Within DFT (r2SCAN), KCaFe4As4 [P4/mmm] is found to have a shear elastic modulus of 24 GPa and a modulus of elasticity of 61 GPa. Fe1 H2 Mn1 O4 [P21, No. 4] was studied in DFT (r2SCAN), where its degree of spin polarisation of a current flowing in the best direction equals 0.0 %, its maximum altermagnetic spin splitting equals 0.00 eV, its mean altermagnetic band splitting equals 0.000 eV and its energy of the lowest non-altermagnetic order relative to the lowest altermagnetic order equals -38.2 meV per magnetic atom. Within a learned potential, which relaxed it where DFT didn't, Al3 Lu3 Pt8 [Immm, No. 71] is found to have a MLIP equilibrium volume V_0 of 17.33 Å³/atom, a MLIP formation energy of the MLIP-relaxed structure of -0.965 eV atom⁻¹ and an energy above hull (E_hull) from relaxation with only a machine learning interatomic potential of 217 meV atom⁻¹. As2 Ba2 Mn3 Te2 [P-4m2, No. 115] was studied in DFT (r2SCAN), where its largest atomic magnetic moment equals 4.39 μB, its spontaneous magnetization equals 0.23 T and its energy of the lowest non-ferromagnetic order relative to the ferromagnetic state equals -289.6 meV per magnetic atom. Within DFT (r2SCAN), Tm5Re2O12 [C2/m] (remark: 4f moments left out; the magnetic order is undecided) is found to have a largest atomic magnetic moment of 0.23 μB, a spontaneous magnetization of 0.05 T and an energy of the lowest non-ferromagnetic order relative to the ferromagnetic state of -7 meV per magnetic atom. Within r²SCAN+rVV10, Fe2 La1 P2 [I4/mmm, No. 139] is found to have a calculated E_gap of 0.00 eV. Measurements on it find a band gap of 0 eV (a metal, no gap). Co2 Nb1 Rh5 [P4/mmm, No. 123] was studied in DFT (r2SCAN), where its enthalpy of formation equals -0.24 eV atom⁻¹. RbSnBr3 [Pnma] was studied in r²SCAN+rVV10, where its density equals 4.12 g cm⁻³, its decomposition energy (negative if stable) equals 18 meV atom⁻¹ and its energy of cohesion equals 3.06 eV atom⁻¹. In5 Pd6 [P3m1, No. 156] was studied in DFT (r2SCAN), where its density equals 10.15 g cm⁻³, its energy of cohesion equals 3.84 eV atom⁻¹ and its DOS(E_F) equals 0.411 per eV per atom. Within r²SCAN+U+rVV10, Cl6 Cr1 Cs2 In1 [Fm-3m, No. 225] is found to have a volume per atom of 29.1 Å³/atom. Within DFT (r2SCAN), Ba4 Na9 O1 [R3, No. 146] is found to have a density of 2.07 g cm⁻³, a decomposition energy (negative if stable) of 28 meV atom⁻¹, an energy of cohesion of 1.87 eV atom⁻¹ and a DOS(E_F) of 0.65 per eV per atom. RbCoCl3 (rubidium cobalt trichloride) [P4/mmm, No. 123] was studied in r²SCAN+rVV10, where its largest atomic magnetic moment equals 2.50 μB, its spontaneous magnetization equals 0.00 T and its energy of the lowest non-ferromagnetic order relative to the ferromagnetic state equals -174 meV per magnetic atom. Experiment gives RbCoCl3 (P63/mmc) an ordered moment of 3.19 μB (for Co, give or take 0.14, the moment's component along c, at 1.5 K, by neutron diffraction, on a powder). In1 K1 S2 [I-42d, No. 122] was studied in HSEsol, where its enthalpy of formation equals -1.04 eV atom⁻¹. Within r²SCAN+U, MnTeO3 (manganese tellurite) [R-3, No. 148] is found to have a largest atomic magnetic moment of 4.21 μB, a spontaneous magnetization of 0.00 T and an energy of the lowest non-ferromagnetic order relative to the ferromagnetic state of -42 meV per magnetic atom. Within DFT (r2SCAN), B2 Co1 Fe3 Mn2 [Amm2, No. 38] is found to have a density of 7.44 g cm⁻³, an energy of cohesion of 4.94 eV atom⁻¹ and a DOS(E_F) of 0.398 per eV per atom. Ba3 Hg4 Ir4 [I-43m, No. 217] was studied in DFT (r2SCAN), where its calculated E_gap equals 0.00 eV.